Within LDA, MoO2 (space group Pnnm) (on the lattice of MnO2) is found to have a density of states N(E) averaged over approximately E_F ± 0.2 eV of 0.577 states/eV per atom.
Cd2Nb (space group Fddd) was studied in PET-OMat-S (machine-learned potential), where its enthalpy of formation equals 0.37 eV/atom.
Within r2SCAN+rVV10, tau-MnAl (space group P4/mmm) is found to have a compression modulus of 119 GPa.
the cadmium cobalt oxide CdCoO2 (space group R-3m) (biaxial ε_∥ = +3.6%, (0001) plane) was studied in PBE, where its net spin moment equals 0.76 Bohr magnetons per atom.
the indium gallium antimonide InGa4Sb5 (space group Cm) was studied in SevenNet-l3i5 (machine-learned potential), where its Debye temperature derived from elastic moduli equals 183.2 K.
Within PBE, SrSnHfTiO6 (space group F-43m) (remark: doubtful: it includes the strain energy of another functional's geometry) is found to have an enthalpy of formation of -2.80 eV/atom.
Within PBE, MgB2TiO6 (space group R-3) (remark: doubtful) is found to have a hole effective mass (harmonic mean over directions) of 1.870 m_0.
the hafnium niobium titanium carbide Hf2NbTi2C5 (space group R3m) ((0001) in-plane biaxial strain of +1.5%, no out-of-plane cell relaxation) was studied in r2SCAN, where its density of states N(E) averaged over approximately E_F ± 0.2 eV equals 0.218 states/eV per atom, its strain energy per atom equals 10.01 meV atom⁻¹ and its average in-plane stress (σ_xx + σ_yy)/2 (tensile > 0) equals 9.326 GPa.
Within SevenNet-0 (machine-learned potential), the cobalt nickel silicide Co3NiSi8 (space group C2/m) (biaxial ε_∥ = +1%, (001) plane) is found to have a cell volume per atom of 13.0 A^3/atom.
MgZnSSe (space group Pmm2) (ε_[001] = +2%, uniaxial) was studied in PBE, where its a-axis lattice constant equals 3.992 Å, its cell length b equals 4.025 Å, its cell parameter along the c axis equals 5.844 Å, its mass density equals 3.550 g/cm3, its average nearest-neighbour interatomic distance equals 2.439 Å and its shortest Mg nearest-neighbour distance equals 2.472 Å.
Within AM05, Rb2KAsF6 (space group Fm-3m) (remark: doubtful) is found to have an electron effective mass of 1.30 m_0.
Within PBEsol, intermetallic Pd2HgAg (space group C2/m) (biaxial ε_∥ = -1%, (010) plane) is found to have a density of states at the Fermi energy of 0.455 states/eV per atom, a strain energy per atom of 2.254 meV atom⁻¹ and an average in-plane stress (σ_xx + σ_yy)/2 (tensile > 0) of -2.313 GPa.
ScCdInO4 (space group R3m) was studied in PBEsol, where its electron effective mass equals 0.27 m_0.
Within TPSS, HfZrW2Mo2 (space group Imm2) (at 9 GPa) is found to have a density of states N(E) averaged over approximately E_F ± 0.2 eV of 0.470 states/eV per atom.
Hf2WCrN2 (space group P4mm) was studied in PET-OMat-S (machine-learned potential) (remark: without LO-TO splitting), where its highest phonon wavenumber at q = 0 (without LO–TO splitting) equals 528 cm^-1.
MgGeN2 (space group P3m1) (at 4 GPa) was studied in GW (G0W0@PBE), where its calculated E_g^dir equals 1.538 eV. Measurements on MgGeN2 (Pna21) find a band gap of 4.28 eV (film, optical transmittance).
Within PBEsol, Ni3TeO6 (space group R3) (remark: not the ground state) is found to have a cell volume per atom of 10.2 A^3/atom. When Ni3TeO6 (R3) is measured, the volume is 10.37 Å³/atom (292 K, diffraction).
InSc2N3 (space group P-3m1) (+0.8% biaxial strain in the (0001) plane) was studied in PBE, where its a-axis lattice constant equals 3.273 Å, its cell parameter along the c axis equals 7.817 Å, its mass density equals 5.651 g/cm3, its average nearest-neighbour interatomic distance equals 2.276 Å, its shortest Sc nearest-neighbour distance equals 2.257 Å and its longest Sc–neighbour distance in the first coordination sphere equals 2.290 Å.
Within PBE+D3(BJ), Pb2CGe (space group P6_3mc) is found to have an enthalpy of formation of 1.05 eV/atom.
the tungsten molybdenum telluride WMo3Te8 (space group Pmm2) (biaxial ε_∥ = -1%, (010) plane) was studied in PBE0@PBE, where its calculated electronic band gap equals 1.76 eV.
the indium gallium phosphide InGaP2 (space group P3m1) was studied in PBE, where its a-axis lattice constant equals 4.042 Å, its cell parameter along the c axis equals 6.677 Å, its mass density equals 4.332 g/cm3 and its average nearest-neighbour interatomic distance equals 2.437 Å.
Within PBEsol, intermetallic NiAg2Cu4 (space group I4mm) (pressurized to 16 GPa) is found to have an a-axis lattice constant of 2.702 Å, a cell parameter along the c axis of 22.43 Å, a mass density of 10.72 g/cm3, an average nearest-neighbour interatomic distance of 2.439 Å, a shortest Ni nearest-neighbour distance of 2.367 Å and a longest Ni–neighbour distance in the first coordination sphere of 2.367 Å.
intermetallic Ag2Cd (space group I4/mmm) was studied in PBEsol, where its density of states N(E) averaged over approximately E_F ± 0.2 eV equals 0.269 states/eV per atom.
Within PBEsol, a sheet of GeSSe is found to have an average nearest-neighbour interatomic distance of 2.464 Å, a thickness d from the bottommost to the topmost atom of 2.904 Å, an a-axis lattice constant of 3.480 Å and an average Ge-site bond length (6 nearest neighbors) of 2.480 Å.
Within MACE-MPA-0 (machine-learned potential), the manganese silicide MnSi (space group P6_3/mmc) is found to have a cell volume per atom of 16.7 A^3/atom. Measurements on MnSi (P213) find a volume of 11.82 Å³/atom (diffraction).
α-AlF3 was studied in PBEsol, where its lowest q = 0 optical phonon frequency ν_opt (minus sign if imaginary) equals 97.29 cm^-1, its mean clamped-ion dielectric constant equals 1.980, its direction-averaged n(0) equals 1.407 and its optical birefringence (extraordinary minus ordinary) equals 0.001. When AlF3 (R-3c) is measured, the refractive index is 1.38 (at 589 nm).
the strontium scandium niobium oxide Sr2ScNbO6 (space group I4/m) was studied in PBEsol (remark: doubtful), where its electron effective mass equals 0.77 m_0.
Ni3Sn3Sb (space group Cm) was studied in PBEsol, where its density of states N(E) averaged over approximately E_F ± 0.2 eV equals 0.455 states/eV per atom.
Within rigid-ion Morse (force field), BaSrTi2O6 (space group Amm2) (-0.75% uniaxial strain along [001]) (remark: doubtful) is found to have a strain energy per atom of 0.321 meV atom⁻¹ and a uniaxial normal stress (compression negative) of -1.109 GPa.
Within PBE, intermetallic RuMnGa2 (space group P4/mmm) (pressurized to 6 GPa) is found to have a cell volume per atom of 13.3 A^3/atom.
Within revPBE, intermetallic RuNi (space group P3m1) is found to have a density of states N(E) averaged over approximately E_F ± 0.2 eV of 1.316 states/eV per atom.
Within PBEsol, AlNbO4 (space group Imm2) is found to have a cell volume per atom of 16.8 A^3/atom.